First-principles data

We ran PBE+U on Sr4Ni9O17 (C2) and found that its formation energy is -1.52 eV per atom.

When CdMnSe2 (P-3m1) is calculated with DFT (PBEsol) (remark: not the ground state), the largest spin moment on one atom is 4.119 μB.

When cubic SRO is calculated with PW91, the density of states within about 0.2 eV of the Fermi level is 0.565 states/eV per atom, the spin polarisation near the Fermi level is 4.28 % and the largest spin moment on one atom is 0.886 μB. In the lab, SrRuO3 (perovskite, Pnma) shows an ordered moment of 1.4 μB (for Ru, neutron diffraction).

We ran PBE+U on KPtCoF5 (Imma) and found that its magnetic moment is 0.00 μB per atom.

When a sheet of Al2SeS is calculated with DFT (r2SCAN), the lowest optical phonon at the zone centre (negative if imaginary) is 76.79 cm⁻¹.

When Al2PSb (P-4m2) (-1.2% uniaxial strain along [100]) is calculated with PBE+D3, the calculated smallest direct gap is 0.532 eV.

We ran DFT (PBEsol) on B1 titanium monoxide and found that its bulk modulus is 249 GPa.

When a freestanding sheet of GST124 (+1.5% biaxial strain in its plane) is calculated with HSE06@PBE, the calculated band gap is 0.61 eV.

We ran rVV10 on Si5C4Ge (P3m1) and found that its formation energy is 0.00 eV per atom.

We ran DFT (PBE) on PbSi2N4 (Cc) and found that its volume is 12.2 Å³ per atom.

When zinc-blende cadmium sulphide (F-43m) is calculated with DFT (PBE) (remark: doubtful), the static dielectric constant is 10.3. In experiments on CdS (P63mc), the static permittivity is 9.5 (single crystal, surface-wave substrate).

When ScInSi2O7 (C2) (+3% uniaxial strain along [010]) is calculated with DFT (PBE), the energy relative to the unstrained cell is 4.545 meV/atom and the uniaxial stress, positive in tension is 4.150 GPa.

We ran DFT-LDA on rock-salt VO (Fm-3m) and found that its density of states at the Fermi level is 1.089 states/eV per atom and its mean Fermi velocity is 4.725 10⁵ m/s.

When zirconium germanate (I41/a) (+2.25% uniaxial strain along [001], other dimensions held) is calculated with DFT (PBEsol), the calculated smallest direct gap is 4.010 eV.

We ran DFT-LDA on LaBiAl2O6 (P4/nbm) and found that its formation energy is -3.14 eV per atom.

We ran SCAN on AgCuGa2Se4 (I-4) (remark: doubtful: it includes the strain energy of another functional's geometry) and found that its formation energy is -0.49 eV per atom.

When a freestanding sheet of copper(I) tetrathiomolybdate is calculated with DFT (PBE), the calculated band gap is 1.23 eV.

When B2CSe (P3m1) (on the lattice of B2CS) is calculated with rev-vdW-DF2 (remark: without LO-TO splitting), the highest zone-center phonon is 986 cm⁻¹.

When WNb3Se4Te4 (P3m1) is calculated with DFT-LDA (remark: doubtful: it includes the strain energy of another functional's geometry), the formation energy is -0.51 eV per atom.

When CsRbSn2Br6 (P4/mmm) is calculated with DFT (r2SCAN), the calculated band gap is 0.68 eV.

We ran DFT (PBE) on Cd3SSeTe (Cc) (remark: doubtful: it includes the strain energy of another functional's geometry) and found that its energy relative to the Cm order with 71% unlike pairs is -0.493 meV/atom.

We ran DFT (PBEsol) on In5AlP6 (P-4m2) and found that its elastic constant C13 is 54.91 GPa, its elastic constant C33 is 97.73 GPa, its elastic constant C44 is 45.18 GPa, its Poisson's ratio (Hill average) is 0.290, its Vickers hardness (empirical estimate) is 5.149 GPa and its longitudinal speed of sound in a polycrystal is 5.090 km/s.

When MoReP2Cl2 (P-6m2) (at 2 GPa) is calculated with PBE+D3(BJ), the change in volume is -2.890 %.

When Cu2Cd3P10 (R3m) (-1% uniaxial strain along [1-100]) is calculated with DFT (PBEsol), the volume is 18.8 Å³ per atom.

We ran PBE0 on tetragonal SrTiO3 (I4/mcm) (-3% biaxial strain in the (001) plane) and found that its calculated band gap is 4.32 eV. In the lab, unstrained SrTiO3 (perovskite, I4/mcm) shows a band gap of 3.26 eV (single crystal, 3 K, optical absorption).

When ε-tantalum mononitride (P-62m) (-1.5% biaxial strain in the (10-10) plane) is calculated with DFT-LDA, the density of states within about 0.2 eV of the Fermi level is 0.099 states/eV per atom.

We ran DFT (PBEsol) on W3MoO12 (Amm2) (-1% uniaxial strain along [100]) and found that its calculated smallest direct gap is 0.333 eV.

We ran GFN1-xTB (tight binding) on 3C-silicon carbide (F-43m) (-2.4% uniaxial strain along [001]) and found that its volume is 11.2 Å³ per atom. In the lab, unstrained SiC (F-43m) shows a volume of 10.35 Å³/atom (diffraction).

When Pb4SSeTe2 (Pmm2) (-1.6% biaxial strain in the (001) plane) is calculated with DFT (r2SCAN) (remark: doubtful: the result may have an error that comes from the set-up or the analysis), the electron effective mass is 0.17 electron masses.

When lanthanum lutetium oxide (P3m1) is calculated with DFT (PBEsol), the formation energy is -3.51 eV per atom.

When HoTb2FeSn2 (Pnma) is calculated with DFT (PBE), the formation energy is -0.49 eV per atom.

We ran DFT (r2SCAN) on InGa5N6 (P3m1) and found that its lattice constant a is 3.244 Å, its lattice constant c is 15.94 Å, its density is 6.260 g/cm³, its mean distance to the nearest neighbour is 1.961 Å, its shortest distance from In to its first shell of neighbours is 2.075 Å and its longest distance from In to its first shell of neighbours is 2.180 Å.